formula	symmetry	system	method	remark	result	measured
SrAgBr₆	P-1	-	PET-OMAD-S (machine-learned potential)	-	G_VRH 5.59 GPa; VRH Young's modulus 14.44 GPa; isotropic Poisson ratio (VRH) 0.291; polycrystalline longitudinal sound velocity 2.152 km s⁻¹; shear sound speed (polycrystalline) 1.168 km s⁻¹; ΘD (elastic) 119.5 K	-
Cu₆MgAl	Fm-3m	in the unit cell of Pt₆MgAl	EAM (force field)	-	lowest zone-center optical phonon frequency (negative if imaginary) 45.44 cm⁻¹	-
BaZnGe	P6₃/mmc	-	PET-MAD-S 1.6 (machine-learned potential)	-	volume 27.4 A^3/atom	volume = 27.68 Å³/atom (diffraction)
Ca₃GaN	Pm-3m	-	r²SCAN	without LO-TO splitting	top zone-centre optical mode 310 cm⁻¹	-
MgZr₂Rh	P4mm	under uniaxial strain of +0.5% in the [110] direction	PBEsol+DMFT	-	largest paramagnetic-state d-shell local moment at long times 0.038 Bohr magnetons; maximum instantaneous local moment of a d shell 1.131 Bohr magnetons; quasiparticle mass enhancement factor m*/mb 1.018	-
Pb₂TeBr₂	C2/m	-	rSCAN	-	calculated band gap 1.99 eV	-
Ba₂AlTaO₆	Fm-3m	-	r²SCAN	-	lowest zone-center optical phonon frequency (negative if imaginary) 140.6 cm⁻¹; directionally averaged lattice thermal conductivity κL at 300 K 8.576 W/m-K; κl,avg (300 K, no isotope scattering) 8.613 W/m-K	-
Hf₂Mn₃Fe	R-3m	under uniaxial strain of +2% in the [0001] direction	PBEsol+SOC	-	calculated band gap 0.00 eV	-
ZrCu₃S₄	I-42m	-	optB88-vdW	-	mean density of states in a window of roughly ±0.2 eV centred on EF 1.091 states/eV per atom	-
PbClI	P-1	-	r2SCAN+rVV10	-	volume 35.1 A^3/atom	-
BaCaAu2Ag2	P-3m1	at 4 GPa	r²SCAN	-	calculated band gap 0.00 eV	-
Ca₂MgSe₃	P-3m1	-	r²SCAN	-	E_form -2.01 eV per atom	-
Ca3AsFBr2	P4/mmm	-	SevenNet-0 (machine-learned potential)	-	volume 27.8 A^3/atom	-
NbCo₂Ni	P4/mmm	-	MACE-MPA-0 (machine-learned potential)	-	E_form -0.20 eV per atom	-
Na₃BaCa₂P₂Sb	Amm2	-	AM05	-	E_form -0.72 eV per atom	-
PbCO2Cl	C2/m	-1% biaxial strain in the (010) plane	vdW-DF3-opt2	-	calculated lowest direct bandgap 3.057 eV	-
Zr₂GaSi₂	C2/c	-	r²SCAN	-	crystallographic density Dx 6.033 g/cm3; mean nearest-neighbour (NN) spacing 2.589 Å; lattice parameter a 9.258 Å; lattice constant b 5.252 Å; lattice parameter c 7.250 Å; conventional-cell β 105.7 °	-
In₂SeBr₄	I4/mmm	-	LDA	-	volume 30.6 A^3/atom	-
TiNbRu₃Ag	Amm2	-	r²SCAN	-	crystallographic density Dx 10.15 g/cm3; mean nearest-neighbour (NN) spacing 2.638 Å; lattice parameter a 3.168 Å; lattice constant b 4.387 Å; lattice parameter c 12.99 Å; mean Ag-site bond distance (CN = 14) 2.883 Å	-
ordered PtS₁.₅Te₀.₅	P3m1	-	LDA	-	mean density of states in a window of roughly ±0.2 eV centred on EF 0.226 states/eV per atom	-
ordered Sc₀.₇₅Al₀.₂₅N	Cmmm	ε_biax = -1% in the (001) plane	PBEsol	-	volume 10.3 A^3/atom	-
FeTaTe3	P21/m	-	LDA	-	calculated band gap 0.00 eV	-
Rh₂CuSi	P4/mmm	-	vdW-DF3-opt1	-	mean density of states in a window of roughly ±0.2 eV centred on EF 0.409 states/eV per atom; avg. Fermi velocity vF 4.590 10⁵ m/s	-
Cd₆BeS₇	R3m	-	AM05	-	harmonic mean of the directional hole effective masses 0.407 mₑ	-
CaGa₂O₄	Fd-3m	-	r²SCAN	-	lowest zone-center optical phonon frequency (negative if imaginary) 144.4 cm⁻¹; directionally averaged lattice thermal conductivity κL at 300 K 6.658 W/m-K; κl,avg (300 K, no isotope scattering) 6.677 W/m-K	-
Cu₃Ni₃Sn₂	Fmmm	-	PBEsol	-	E_form -0.10 eV per atom	-
LiInS2	P3m1	-	MGGAC	-	electron effective mass 0.64 mₑ	-
Sb2GeO5	Cmc21	-	PBEsol	-	average ε∞ 5.246; directionally averaged long-wavelength refractive index 2.291	-
NiCo₂Al₃	P4/mmm	-	r²SCAN	-	mean density of states in a window of roughly ±0.2 eV centred on EF 0.573 states/eV per atom	-
Cd₂HgSSe₂	Cmc2₁	-	r²SCAN	-	electron effective mass 0.07 mₑ	-
Be₃CdZn₃S₇	R3m	-	PET-OMAD-S (machine-learned potential)	-	volume 17.7 A^3/atom	-
InB3N4	P-4m2	-	HSE06	without LO-TO splitting	top zone-centre optical mode 1136 cm⁻¹	-